Simulation summary

- Mg₃HgO₄ (#47): PET-OMAD-S (machine-learned potential) (remark: without LO-TO splitting) highest-frequency Γ mode without LO–TO splitting 567 cm⁻¹
- Na₂ScO₆Br (#148): PBEsol (remark: doubtful) static dielectric constant κ 26.8
- Mg₄Te₃Se (#186): r²SCAN V/N 31.7 A^3/atom
- CaCo₂Si₂N (#139): HSE06 lowest zone-center optical phonon frequency (negative if imaginary) 153.0 cm⁻¹
- MgIrCuAl (#216): PBEsol elastic constant C44 96.95 GPa, Drude ħω_p (rms average over x, y and z) 6.991 eV, direction-averaged ρλ 9.207 10⁻¹⁶ Ω m², Poisson's ratio (Voigt–Reuss–Hill average) 0.352
- TiNbIn (I4mm): PBEsol formation energy -0.06 eV atom⁻¹
- Mg₄Si₃GeN₈ (#1), +2.4% uniaxial strain along [010]: HSE06+BSE BSE refractive index at 589 nm 2.210
- PtAu₂Zn (#99), on the lattice of NiAu2Zn: r²SCAN+rVV10 electronic density of states near the Fermi level (within about 0.2 eV) 0.245 states/eV per atom, mean Fermi speed 10.55 10⁵ m/s
- Sb₄SSeTe₄ (#8): rVV10 (remark: doubtful: the gap is so narrow that the bands may be inverted) harmonic average of the effective mass of holes over crystal directions 0.207 m0
- CrReFeAl (Pmmm): PBEsol V/N 12.3 A^3/atom
- PdPt₂Al₃ (#123): rev-vdW-DF2 V/N 14.5 A^3/atom
- YZr₂N₃ (#139), -0.5% biaxial strain in the (001) plane: PBEsol V/N 12.4 A^3/atom
- Hg₆S₃Se₂Te (#156): LDA (remark: doubtful: it includes the strain energy of another functional's geometry) formation energy -0.20 eV atom⁻¹
- Mn2Fe4AlIn5 (I4/mmm): PBEsol density ρ 8.398 g cm⁻³, nearest-neighbor distance averaged over all atoms 2.671 Å, cell parameter a 4.498 Å, c 18.26 Å, average distance between Al and its 8 nearest neighbours 2.589 Å, average distance between In and its 8 nearest neighbours 2.746 Å
- V2Ir3Mg (P4/mmm): LDA (remark: doubtful: it includes the strain energy of another functional's geometry) formation energy -0.44 eV atom⁻¹
- mercuric peroxide (#205), at 5 GPa: HSE06 V/N 13.1 A^3/atom; vs experimental value: HgO2 (Pbca) at ambient pressure: volume 14.62 Å³/atom (diffraction)